Compound; Symmetry; Case; Method; Result; lab value
TaPtTe5; Cmcm; scheme: MBD-FI, parts: layers; HSE06+MBD-FI (on r²SCAN+D4's structures); HSE06 exfoliation energy per unit area with many-body dispersion (MBD-FI) 18.98 meV/Å²; -
Sc5Ni4Si6; Immm; -; DFT (r2SCAN); calculated energy gap 0.00 eV; -
A15 Nb3Te(310) surface; -; -; DFT (r2SCAN); surface formation energy 1.93 J/m2; -
ordered HgSe0.8S0.2; R3m, no. 160; -; r²SCAN+rVV10; E_f -0.22 eV/atom; -
HoNi2Si3; I4/mmm; face: (1 1 4); a learned potential, on slabs that it relaxed and DFT didn't; "average surface energy of the equilibrium crystal shape from slabs relaxed with a machine-learned potential rather than DFT 1.90 J/m2; fractional contribution of the dominant facet family to the Wulff surface area, using MLFF-relaxed rather than DFT-relaxed slabs 58.8 %; equilibrium crystal shape (ECS) flatness (slabs relaxed by ML potential, not DFT) 1; equilibrium crystal shape (ECS) elongation from MLFF-relaxed slabs without DFT relaxation 1.11; sphericity Ψ of the Wulff construction from slabs optimized with a machine-learned interatomic potential and not with DFT 0.94; relative area of the {114} form in the equilibrium morphology (slabs optimised with a machine-learning force field, not by DFT) 59 %"; -
CuGe2La; Cmcm, no. 63; -; DFT (r2SCAN); "density 7.18 g/cc; E_hull (compound itself excluded from the hull) -16 meV per atom; cohesive energy 4.57 eV/atom; density of states at the Fermi level 0.27 per eV per atom"; -
Ba2HfS4; I4/mmm; (001) surface; r²SCAN+rVV10; surface formation energy 0.49 J/m2; -
BeGeP2(100) surface; I-42d, no. 122; -; DFT (r2SCAN); surface formation energy 1.18 J/m2; -
ThCr2Si2-type Co2LaSi2; I4/mmm, no. 139; -; DFT (r2SCAN); "elongation of the Wulff shape 1; degree of flatness of the equilibrium particle shape 1.38; average surface energy of the equilibrium crystal shape 1.511 J/m2; E_f of a 5 nm nanoparticle -0.453 eV/atom"; -
Ru4SiV3; R-3m, no. 166; -; DFT (r2SCAN); compression modulus 267 GPa; -
α-CdSO4; Pmn21; -; r²SCAN+rVV10; net magnetization 0.00 Bohr magnetons per atom; -
AgCuGaInTe4; I-4, no. 82; chlorine at an interstitial site (Cl_i); r²SCAN+rVV10, against HSE06's band edges; "donor level below the CBM 0.79 eV; EA − EV 0.43 eV; ionization energy of the deepest defect level, measured from the nearer band edge 0.43 eV"; -
NiTa5(10-1) surface; C2/m, no. 12; nonmagnetic calculation; DFT (r2SCAN); surface formation energy 2.80 J/m2; -
HN10Ta8; P4, no. 75; nonmagnetic calculation; DFT (r2SCAN); "density 13.00 g/cc; cohesive energy 7.13 eV/atom; density of states at the Fermi level 0.255 per eV per atom"; -
CaMgSb; P4/nmm, no. 129; -; DFT (PBEsol); "shear modulus μ 20 GPa; Young's modulus 51 GPa"; -
FeB-type NiY; Pnma, no. 62; -; DFT (r2SCAN); average volume per atom 20.1 Å³/atom; volume 20.34 Å³/atom (diffraction)